Simulation summary

Calculations on a two-dimensional (2D) nanosheet of SnGeRhVTe<sub>6</sub> with PW91 yield a max. atomic spin moment m<sub>s</sub> of 1.927 μ_B.
With DFT (r2SCAN), we obtain for RbCrNb2O7 (Pmc21) a max. atomic spin moment m<sub>s</sub> of 2.940 μ_B.
With hybrid DFT (HSE06), we obtain for Sr2HfRuO6 (C2/m) a max. atomic spin moment m<sub>s</sub> of 1.573 μ_B.
Calculations on NaMnVF6 (P42nm) (-0.5% biaxial strain in the (001) plane) with DFT (r2SCAN) yield a max. atomic spin moment m<sub>s</sub> of 4.600 μ_B, a strain energy of 0.386 meV atom⁻¹ and a mean biaxial stress (tension positive) of -0.626 GPa.
With DFT (PBE), we obtain for the lithium vanadium arsenide Li<sub>7</sub>VAs<sub>4</sub> (C2/c) a max. atomic spin moment m<sub>s</sub> of 0.000 μ_B.
When unstrained Cr2O3 (R-3c) is measured, the ordered moment is 2.48 μB (for Cr, spherical neutron polarimetry). With DFT (r2SCAN), we obtain for the chromium oxide Cr<sub>2</sub>O<sub>3</sub> (R-3c) (+1% biaxial strain in the (11-20) plane) a max. atomic spin moment m<sub>s</sub> of 2.752 μ_B.
With DFT (r2SCAN), we obtain for CsMnCl3 (R-3m) (remark: not the ground state) a max. atomic spin moment m<sub>s</sub> of 4.519 μ_B.
With PBE+U, we obtain for NaFeGeO<sub>4</sub> (P2<sub>1</sub>3) a max. atomic spin moment m<sub>s</sub> of 4.250 μ_B.